Calculated properties

Formula & Space group & Functional & Calculated band gap [eV] & observed \\
\hline
GaO6Sr2Ta & #87 & HSE06 & 5.7 & - \\
LiO2Tl & #141 & DD-r2SCANH with spin-orbit coupling & 1.6 & - \\
Ba2Bi2Cd & #72 & HSE06 & 0.5 & - \\
RbS2Sc & #166 & HSE06 & 2.8 & - \\
BFO & #29 & an optimally tuned hybrid & 13.8 & - \\
CrF6Mn & #2 & r²SCAN & 0.8 & - \\
LuUAl4 & F-43m & PBE & 0.0 & - \\
F4O4ThXe & #216 & HSE06 & 3.0 & - \\
RbTe2Tl & #140 & HSEsol & 0.9 & - \\
Li2O4W & #42 & HSE06 & 3.7 & Li2O4W (R-3): optical gap 4.1 eV (direct allowed Tauc fit, UV-Vis Kubelka-Munk Tauc plot) \\
Cs4Pb4Sn5 & #107 & HSE06 & 1.8 & - \\
CuO3P & #146 & PBE & 2.9 & - \\
scheelite-type O4PbW & - & HSE06 & 4.3 & band gap 4.7 eV (thermoluminescence and photocurrent) \\
As2BaCdMg & #119 & r2SCAN+rVV10 & 0.6 & - \\
B2Pt3U & #191 & PBE & 0.0 & - \\
F4FeK & #36 & HSE06 & 5.2 & - \\
Mn5O8 & R-3m & r2SCAN+U & 0.0 & - \\
Hf2LuO8Ta & #42 & HSE06 & 5.8 & - \\
NiO2 & #64 & HSE06 & 2.5 & - \\
As3Mn2N4Th4 & #139 & r²SCAN & 0.0 & - \\
AsIO6 & R-3 & HSE06 & 2.8 & - \\
Cl6Cs2HgPd & #123 & r2SCAN+rVV10 & 0.3 & - \\
NaPZn & #129 & PBE & 0.9 & - \\
F8Na3U & #139 & r²SCAN & 0.9 & - \\